Calculated properties

TiTaMoAl (F4̄3m) / DFT (PBEsol) (remark: doubtful: the average over energy may be far from the value at the Fermi level itself, and can even change the other way) / electronic density of states near the Fermi level (within about 0.2 eV) 0.363 states/eV per atom
BaHgAsH (P4/nmm), -1.5% biaxial (001) strain at constant perpendicular cell length / r2SCAN meta-GGA / electronic density of states near the Fermi level (within about 0.2 eV) 0.079 states/eV per atom / E_strain 4.254 meV per atom / average in-plane stress (tensile positive) -1.874 GPa
ordered Ba₀.₅Sr₀.₅ (P3̄m1) / HSE03+SOC / electronic density of states near the Fermi level (within about 0.2 eV) 1.379 states/eV per atom / average vF 2.065 10⁵ m/s
Zr₃Sn (P6₃/mmc) / HSE06 hybrid DFT / electronic density of states near the Fermi level (within about 0.2 eV) 0.705 states/eV per atom
Pt₃B₂ (R3̄c) / HISS+SOC / electronic density of states near the Fermi level (within about 0.2 eV) 0.108 states/eV per atom
Ta4C3Si (Pmm2) / rev-vdW-DF2 / electronic density of states near the Fermi level (within about 0.2 eV) 0.324 states/eV per atom
CaNi₂Ge₂ (I4/mmm) / optB88-vdW / electronic density of states near the Fermi level (within about 0.2 eV) 0.617 states/eV per atom
Y₃PdCu₂ (P4/mmm) / r2SCAN meta-GGA / electronic density of states near the Fermi level (within about 0.2 eV) 0.717 states/eV per atom / Drude ħω_p (rms average over x, y and z) 4.961 eV / free-carrier plasma energy in the ab plane 5.292 eV / c-axis Drude plasma frequency 4.222 eV / directionally averaged resistivity–mean free path product 11.14 10⁻¹⁶ Ω m² / in-plane ρ0 × λ (⊥ c) 9.956 10⁻¹⁶ Ω m²
CaGeC (P4/nmm) / DFT-LDA / electronic density of states near the Fermi level (within about 0.2 eV) 0.294 states/eV per atom
MnSi₄ (Im3̄m), at the lattice parameters of MnGe₄ / HSE06 hybrid DFT / electronic density of states near the Fermi level (within about 0.2 eV) 0.361 states/eV per atom / spin polarization ratio near the Fermi energy 21.11 % / maximum local spin moment 3.607 μ_B
PtAsO₂F₆ (Cmmm) / r2SCAN+rVV10 / electronic density of states near the Fermi level (within about 0.2 eV) 0.384 states/eV per atom / spin polarization ratio near the Fermi energy -90.27 % / maximum local spin moment 0.329 μ_B
Mg4HfAg (P4/mmm) / TM / electronic density of states near the Fermi level (within about 0.2 eV) 0.558 states/eV per atom
Cr₅Al (P4/mmm) / DFT-LDA / electronic density of states near the Fermi level (within about 0.2 eV) 1.377 states/eV per atom / maximum local spin moment 0.000 μ_B
HfMo₂Si₆ (C222) / MS2 (remark: doubtful: the average over energy may be far from the value at the Fermi level itself, and can even change the other way) / electronic density of states near the Fermi level (within about 0.2 eV) 0.242 states/eV per atom
ordered Ni₂Ge₀.₅Si₀.₅ (P4mm) / r2SCAN meta-GGA / electronic density of states near the Fermi level (within about 0.2 eV) 0.234 states/eV per atom / Drude ħω_p (rms average over x, y and z) 3.172 eV / free-carrier plasma energy in the ab plane 3.284 eV / c-axis Drude plasma frequency 2.936 eV / directionally averaged resistivity–mean free path product 26.29 10⁻¹⁶ Ω m² / in-plane ρ0 × λ (⊥ c) 23.83 10⁻¹⁶ Ω m²
Ca₂PdAuP₂ (P6̄m2) / MS1 / electronic density of states near the Fermi level (within about 0.2 eV) 0.164 states/eV per atom
MgLaNi2Bi2 (P-3m1) / DFT-LDA / electronic density of states near the Fermi level (within about 0.2 eV) 0.560 states/eV per atom
YLuBiO₂ (I4mm) / optPBE-vdW / electronic density of states near the Fermi level (within about 0.2 eV) 0.124 states/eV per atom
NbTi₂C₂ (R3̄m) / DFT-LDA / electronic density of states near the Fermi level (within about 0.2 eV) 0.729 states/eV per atom
VSi2 (Fddd) / DFT-LDA / electronic density of states near the Fermi level (within about 0.2 eV) 0.486 states/eV per atom
TiV₂ (Fd3̄m) / rMS-RPBEl / electronic density of states near the Fermi level (within about 0.2 eV) 2.768 states/eV per atom
Ti₂As₃S (P4mm) / r2SCAN meta-GGA (remark: doubtful) / electronic density of states near the Fermi level (within about 0.2 eV) 0.292 states/eV per atom
CaZn₂Al (R3̄m) / HSE06 hybrid DFT / electronic density of states near the Fermi level (within about 0.2 eV) 0.349 states/eV per atom / average vF 8.324 10⁵ m/s
ZrNb₂Pt (P4₂/mmc) / HSE06 hybrid DFT / electronic density of states near the Fermi level (within about 0.2 eV) 0.481 states/eV per atom
WFe₃Si₂ (P4/mmm), uniaxially strained by +1.5% along [100] / DFT (PBEsol) / electronic density of states near the Fermi level (within about 0.2 eV) 0.511 states/eV per atom / E_strain 3.144 meV per atom / σ (uniaxial, tension positive) 6.129 GPa
Cu2Sb-type MnAlGe, uniaxially strained by +2% along [001] / PBEsol+SOC / electronic density of states near the Fermi level (within about 0.2 eV) 0.410 states/eV per atom / maximum local spin moment 2.197 μ_B / maximum absolute local orbital moment 0.023 μ_B; vs measured: unstrained MnAlGe (P4/nmm): ordered moment = 1.4 μB (powder, for Mn, neutron diffraction)
Sc₃CoAl₃Ge₂ (P6̄2m), ε_biax = +1.5% in the (101̄0) plane / r2SCAN meta-GGA / electronic density of states near the Fermi level (within about 0.2 eV) 0.301 states/eV per atom / E_strain 5.610 meV per atom / average in-plane stress (tensile positive) 3.438 GPa
TiCu2Zn (Fm-3m) / WC / electronic density of states near the Fermi level (within about 0.2 eV) 0.433 states/eV per atom / average vF 4.330 10⁵ m/s
AlYZn₄ (P6/mmm) / MS2 / electronic density of states near the Fermi level (within about 0.2 eV) 0.295 states/eV per atom
Ru₆GeSi₂ (P6̄) / AM05 / electronic density of states near the Fermi level (within about 0.2 eV) 0.740 states/eV per atom
CuSbS (Pmn2₁) / DFT (PBEsol) / electronic density of states near the Fermi level (within about 0.2 eV) 0.343 states/eV per atom / GH 23.55 GPa / modulus of elasticity (Hill average) 64.71 GPa / Drude ħω_p (rms average over x, y and z) 4.216 eV / directionally averaged resistivity–mean free path product 18.21 10⁻¹⁶ Ω m² / Poisson's ratio from the Hill-averaged bulk and shear moduli 0.374
Ir2Ni (P-3m1), -1% uniaxial strain along [11-20] / DFT-LDA / electronic density of states near the Fermi level (within about 0.2 eV) 1.321 states/eV per atom / average vF 3.862 10⁵ m/s / maximum local spin moment 0.000 μ_B